crystal	space group	measured	method	remark	result
MgO (100) (Fm-3m) on CaP (10-10) (P-62m)	-	-	r2SCAN+rVV10 with HSE06 band edges	-	VBM of MgO relative to CaP -3.70 eV; CBM of MgO relative to CaP 1.97 eV
CaO (100) (Fm-3m)/LaAlO3 (01-12) (R-3c) interface	-	-	r2SCAN+rVV10	-	smallest cross-interface atomic separation 2.29 angstrom
Ar (111) (Fm-3m) on WSe2 (0001) (P63/mmc)	-	-	r2SCAN+rVV10 with HSE06 band edges	-	VBM of Ar relative to WSe2 -5.86 eV; CBM of Ar relative to WSe2 3.13 eV
I4/mmm In(101) on Pca21 CoAsS(010)	-	-	r2SCAN+rVV10 with HSE06 band edges	this method failed a lab check: a barrier's change between two metals on one substrate	electron barrier height 0.935 eV; hole barrier height 0.849 eV
Fm-3m SnTe(100) on Fd-3m Ge(100)	-	-	r2SCAN+rVV10 with HSE06 band edges	-	VBM of SnTe relative to Ge 0.103 eV; CBM of SnTe relative to Ge -0.314 eV
Fm-3m Au(100) on I4/mmm PbF4(001)	-	-	r2SCAN+rVV10 with HSE06 band edges	this method failed a lab check: a barrier's change between two metals on one substrate	electron barrier height -0.00990 eV; hole barrier height 3.77 eV
tetragonal zirconia-type ZrO2 (101) covered by TiAl (101)	-	-	r2SCAN+rVV10 with HSE06 band edges	-	electron barrier height 1.33 eV
KCl (100) (Fm-3m)/Y3Al5O12 (100) (Ia-3d) interface	-	-	r2SCAN+rVV10	-	W_sep 0.672 J/m²; smallest cross-interface atomic separation 2.25 angstrom; interfacial dipole energy -0.971 eV
Y3P	P63/mmc	-	DFT (PBEsol)	the magnetic order is undecided	largest site-resolved magnetic moment 0.36 μ_B; magnetization 0.10 T; unsigned degree of spin polarisation at EF 6 %; energy gain of the FM state over the most stable alternative spin configuration 1 meV per magnetic atom
film of CuMnAs (001) (P4/nmm) on SrTiO3 (100) (Pm-3m)	-	-	r2SCAN+rVV10 with HSE06 band edges	this method failed a lab check: a barrier's change between two metals on one substrate	electron barrier height 0.275 eV; hole barrier height 3.06 eV
orthorhombic SrPbO3	Pnma	volume = 14.54 Å³/atom (diffraction)	r2SCAN meta-GGA	-	atomic volume 15 Å^3/atom
RbDyO2 (10-14) (R-3m) on La2Zr2O7 (110) (Fd-3m)	-	-	r2SCAN+rVV10 with HSE06 band edges	4f levels left out	VBM of RbDyO2 relative to La2Zr2O7 0.888 eV; CBM of RbDyO2 relative to La2Zr2O7 0.378 eV
Ba0.5Pb0.5Hf0.25Sn0.75O3–SrSn0.75Hf0.25O3 heterointerface on Ba0.5Pb0.5Hf0.25Sn0.75O3(001)	-	-	a dielectric-dependent hybrid with spin–orbit coupling	-	VBM of Ba0.5Pb0.5Hf0.25Sn0.75O3 relative to SrSn0.75Hf0.25O3 0.547 eV; calculated band gap Eg of Ba0.5Pb0.5Hf0.25Sn0.75O3 4.25 eV; calculated band gap Eg of SrSn0.75Hf0.25O3 5.07 eV
BiZr2Sc	P4/mmm	-	r2SCAN+rVV10	-	atomic volume 23 Å^3/atom
Re2Bi3O9	C2/m	-	r2SCAN meta-GGA	-	calculated energy gap 0.0 eV
Ir (110) (Fm-3m)/W (110) (Im-3m) interface	-	-	r2SCAN+rVV10	-	W_sep 6.19 J/m²; smallest cross-interface atomic separation 2.53 angstrom; work function difference (Ir minus W) 0.0215 eV
Sc2Cu2Sr2BaO5S2	I4/mmm	-	r2SCAN meta-GGA	-	mass per unit volume 5.14 g/cm³; decomposition energy ΔEd (compound minus competing phases) 23 meV/atom; cohesive energy of the solid 5.63 eV atom⁻¹
HgMgTe2	I-42d	-	HSE06 hybrid DFT	-	calculated smallest direct gap 1.63 eV; calculated energy gap including spin-orbit interaction 1.35 eV
MgBr2 (0001) (P-3m1)/MgAl2Se4 (0001) (R-3m) interface	-	-	r2SCAN+rVV10	-	W_sep 0.208 J/m²; smallest cross-interface atomic separation 3.94 angstrom; interfacial dipole energy -0.0797 eV
NaCl (100) (Fm-3m)/LiCl (100) (Fm-3m) interface	-	-	r2SCAN+rVV10	-	W_sep 0.194 J/m²; smallest cross-interface atomic separation 2.55 angstrom; interfacial dipole energy 0.0345 eV
In0.25Ga0.75As0.0625Sb0.9375/AlAs0.125Sb0.875 on GaSb(001)	-	-	HSE06 with spin–orbit coupling	-	CBM of AlAs0.125Sb0.875 relative to In0.25Ga0.75As0.0625Sb0.9375 0.608 eV; VBM of In0.25Ga0.75As0.0625Sb0.9375 relative to AlAs0.125Sb0.875 0.555 eV; calculated band gap Eg of In0.25Ga0.75As0.0625Sb0.9375 0.345 eV; calculated band gap Eg of AlAs0.125Sb0.875 1.51 eV
KMgF3 (100) (Pm-3m) on Cu2WS4 (001) (I-42m)	-	-	r2SCAN+rVV10 with HSE06 band edges	-	VBM of KMgF3 relative to Cu2WS4 -2.56 eV; CBM of KMgF3 relative to Cu2WS4 4.93 eV
SnZr4In3Te4	P-42m	-	r2SCAN meta-GGA	-	heat of formation -0.7 eV atom⁻¹
NaCl (100) (Fm-3m)/SiS2 (010) (Ibam) interface, lattice match 3	-	-	r2SCAN+rVV10	-	W_sep 0.147 J/m²; smallest cross-interface atomic separation 3.23 angstrom; interfacial dipole energy 0.0558 eV